When Mo is calculated with r²SCAN, the Poisson's ratio (Hill average) is 0.298, the longitudinal speed of sound in a polycrystal is 6.590 km/s, the transverse speed of sound in a polycrystal is 3.536 km/s and the elastic Debye temperature is 470.0 K. Measurements on Mo (Im-3m) find a Poisson's ratio of 0.3 (bcc, polycrystal, from sound speeds), a longitudinal speed of sound of 6.552 km/s (cubic, 0 K), a transverse speed of sound of 3.4 km/s (293 K) and a Debye temperature of 460 K (bcc).
When diamond cubic Sn is calculated with r²SCAN, the Poisson's ratio (Hill average) is 0.256, the longitudinal speed of sound in a polycrystal is 3.727 km/s, the transverse speed of sound in a polycrystal is 2.134 km/s and the elastic Debye temperature is 215.1 K. In experiments on it, the Debye temperature is 210 K (gray). In experiments on Sn (I41/amd), the Poisson's ratio is 0.33 (293 K, annealed), the longitudinal speed of sound is 3380 m/s (293 K) and the transverse speed of sound is 1.67 km/s (298 K).
When rocksalt HfN (Fm-3m) is calculated with r²SCAN, the Poisson's ratio (Hill average) is 0.256, the longitudinal speed of sound in a polycrystal is 6.044 km/s, the transverse speed of sound in a polycrystal is 3.461 km/s and the elastic Debye temperature is 505.9 K. Measurements on HfN (Fm-3m) find a Poisson's ratio of 0.25 (cubic) and a Debye temperature of 421 K (B1, calorimetric, computed per mole of metal atoms only, low-temperature specific heat).
When half-Heusler LiGaSi is calculated with vdW-DF-C09, the Poisson's ratio (Hill average) is 0.187, the longitudinal speed of sound in a polycrystal is 6.023 km/s, the transverse speed of sound in a polycrystal is 3.735 km/s and the elastic Debye temperature is 478.3 K.
We ran GGA-PBEsol on bcc Fe (Im-3m) and found that its Poisson's ratio (Hill average) is 0.300, its longitudinal speed of sound in a polycrystal is 6.469 km/s, its transverse speed of sound in a polycrystal is 3.457 km/s and its elastic Debye temperature is 519.8 K. Experimentally, it has a Poisson's ratio of 0.29 (Armco iron), a longitudinal speed of sound of 6 km/s (298 K, isotropic average from elastic moduli), a transverse speed of sound of 3225 m/s, or 3.225 km/s (polycrystal, soft iron) and a Debye temperature of 453 K (calorimetric, fit to whole heat capacity curve).
When rocksalt YBi (Fm-3m) is calculated with GGA-PBE, the Poisson's ratio (Hill average) is 0.263, the longitudinal speed of sound in a polycrystal is 3.496 km/s, the transverse speed of sound in a polycrystal is 1.982 km/s and the elastic Debye temperature is 207.2 K.
We ran MACE-MPA-0 (machine-learned potential) on CsAlS<sub>2</sub> (Fd-3m) and found that its Poisson's ratio (Hill average) is 0.380, its longitudinal speed of sound in a polycrystal is 4.333 km/s, its transverse speed of sound in a polycrystal is 1.909 km/s and its elastic Debye temperature is 198.6 K.
When diamond-cubic Ge (Fd-3m) is calculated with GFN1-xTB (tight binding), the Poisson's ratio (Hill average) is 0.291, the longitudinal speed of sound in a polycrystal is 4.809 km/s, the transverse speed of sound in a polycrystal is 2.611 km/s and the elastic Debye temperature is 299.0 K. In experiments on it, the Poisson's ratio is 0.278 (close to -s12/s11, cube-axis value), the longitudinal speed of sound is 5400 m/s, the transverse speed of sound is 3.207 km/s (cubic, 0 K) and the Debye temperature is 374 K (compiled low-temperature limit).
When A15 Mo<sub>3</sub>Re is calculated with SevenNet-0 (machine-learned potential), the Poisson's ratio (Hill average) is 0.385, the longitudinal speed of sound in a polycrystal is 5.777 km/s, the transverse speed of sound in a polycrystal is 2.494 km/s and the elastic Debye temperature is 334.1 K. In the lab, Mo3Re (alloy, Im-3m) shows a Debye temperature of 440 K (calorimetric, T³ term of the normal-state heat capacity).
When Cu (Fm-3m) is calculated with GGA-PBEsol, the Poisson's ratio (Hill average) is 0.350, the longitudinal speed of sound in a polycrystal is 5.085 km/s, the transverse speed of sound in a polycrystal is 2.440 km/s and the elastic Debye temperature is 363.7 K. In experiments on it, the Poisson's ratio is 0.36 (298 K), the longitudinal speed of sound is 4760 m/s (fcc), the transverse speed of sound is 2.325 km/s (polycrystal, 295 K) and the Debye temperature is 343 K (low-temperature value).
When B2 ScRu (Pm-3m) is calculated with GGA-PBEsol, the Poisson's ratio (Hill average) is 0.336, the longitudinal speed of sound in a polycrystal is 5.526 km/s, the transverse speed of sound in a polycrystal is 2.748 km/s and the elastic Debye temperature is 365.3 K.
When cubic perovskite CaRbF<sub>3</sub> is calculated with GGA-PBE, the Poisson's ratio (Hill average) is 0.266, the longitudinal speed of sound in a polycrystal is 4.996 km/s, the transverse speed of sound in a polycrystal is 2.821 km/s and the elastic Debye temperature is 354.0 K. As measured, it has a Poisson's ratio of 0.27 (perovskite, 298 K, Hill average of measured single-crystal constants, ultrasonic pulse), a longitudinal speed of sound of 5.028 km/s (cubic perovskite, 298 K, isotropic Hill average of measured single-crystal elastic constants, ultrasonic pulse), a transverse speed of sound of 2.821 km/s (perovskite, 298 K, Hill average of measured single-crystal constants, ultrasonic pulse) and a Debye temperature of 358.7 K (perovskite (cubic), 298 K, from elastic constants, from room-temperature elastic constants, Hill average, ultrasonic pulse).
We ran GGA-PBEsol on Nb<sub>3</sub>Sb (Pm-3n) and found that its Poisson's ratio (Hill average) is 0.294, its longitudinal speed of sound in a polycrystal is 5.753 km/s, its transverse speed of sound in a polycrystal is 3.105 km/s and its elastic Debye temperature is 394.0 K. As measured, it has a Debye temperature of 345 K (by calorimetry).
We ran GGA-PBEsol on body-centered cubic K and found that its Poisson's ratio (Hill average) is 0.343. Measurements on K (Im-3m) find a Poisson's ratio of 0.35 (bcc, 298 K, annealed).
When Y4P2Se3 (P-43m) is calculated with GGA-PBE, the Poisson's ratio (Hill average) is 0.424, the longitudinal speed of sound in a polycrystal is 3.644 km/s, the transverse speed of sound in a polycrystal is 1.322 km/s and the elastic Debye temperature is 140.6 K.